DFT results

Task: estimate the BLYP result for hafnium niobium silicide (HfNbSi₄) (Amm2).
Answer: computed band gap 0.00 eV

Q: What does DFT (LDA) give for B-tantalum(V) oxide (biaxial ε∥ = +2.25%, (010) plane)?
A: The computed band gap is 2.83 eV.
When unstrained Ta2O5 (Amm2) is measured, the band gap is 4.0 eV (powder, diffuse reflectance).

Task: estimate the DFT-PBEsol result for Al3PAs2 (I-4m2) (+2.25% uniaxial strain along [100]).
Answer: computed band gap 1.20 eV

Q: What does DFT-PBEsol give for intermetallic Co₅Pd₃ (Pm) (+1% (100) biaxial strain, out-of-plane dimension fixed)?
A: The computed band gap is 0.00 eV.

Q: What does PBE0@PBE give for ordered Sn₀.₀₆₂₅Si₀.₄₃₇₅Ge₀.₅ (P4̄m2) (P = 2 GPa)?
A: The computed band gap is 1.37 eV.

Task: estimate the DFT (r2SCAN) result for SiO2 (Fddd) (+0.5% biaxial strain in the (001) plane).
Answer: computed band gap 6.29 eV
In the lab, unstrained SiO2 (hexagonal, P3121) shows a band gap of 8.9 eV (direct).

Q: What does hybrid DFT (HSE06) give for C40 CrSi2 (P6222) (+1% uniaxial strain along [0001])?
A: The computed band gap is 1.41 eV.
Experiment gives unstrained CrSi2 (hexagonal C40, P6222) a band gap of 0.4 eV (quoted from earlier experiments).

Task: estimate the GW (G₀W₀@PBE) result for SnSiC2 (P63mc) (-2.4% biaxial strain in the (0001) plane, other dimensions held).
Answer: computed band gap 1.53 eV

Task: estimate the DFT-PBEsol result for rutile-type magnesium hydride.
Answer: computed band gap 3.48 eV

Q: What does HSE06@PBE give for GaNO4 (I-4)?
A: The computed band gap is 6.34 eV.

Q: What does GW (G₀W₀@PBEsol) give for GeSi3 (Cmcm) (+3% uniaxial strain along [001])?
A: The computed band gap is 0.66 eV.

Task: estimate the HSE03 result for Sn4S3Se4Te (P3m1).
Answer: computed band gap 0.00 eV

Task: estimate the DFT (LDA) result for hafnium germanate (P4̄m2).
Answer: computed band gap 0.81 eV

Q: What does PBEsol+D3(BJ) give for InGaAsSb (R3m) (+4.5% uniaxial deformation along [0001], cell otherwise fixed)?
A: The computed band gap is 0.00 eV.

Task: estimate the DFT-PBE result for ZnBeSeTe (P3m1).
Answer: computed band gap 1.20 eV

Q: What does DFT-PBE give for intermetallic HfTa (Cmmm) (lattice parameters set to TiTa values)?
A: The computed band gap is 0.00 eV.

Task: estimate the DFT-PBEsol result for intermetallic Au₂CuSn₃ (C2/m) (biaxial ε∥ = +1.5%, (001) plane).
Answer: computed band gap 0.00 eV

Task: estimate the rev-vdW-DF2 result for WMo3Te8 (P-6m2).
Answer: computed band gap 0.71 eV

Task: estimate the HSE06@PBE result for a sheet of GeBi2SeTe3.
Answer: computed band gap 0.54 eV

Task: estimate the vdW-DF-cx result for CuI (P4/nmm).
Answer: computed band gap 1.44 eV
Experiment gives CuI (F-43m) a band gap of 3.1 eV (approximate value).

Q: What does hybrid DFT (HSE06) give for B4N3As (P-6m2)?
A: The computed band gap is 0.44 eV.

Task: estimate the rev-vdW-DF2 result for WSbCl (P6̄m2) (P = 1 GPa).
Answer: computed band gap 0.00 eV

Task: estimate the PBE0 result for gallium aluminum arsenide (Ga₂AlAs₃) (P3m1).
Answer: computed band gap 2.12 eV

Q: What does DFT-PBE give for Zn₄GeSiO₈ (I4̄) (+3% axial strain in the [100] direction)?
A: The computed band gap is 2.36 eV.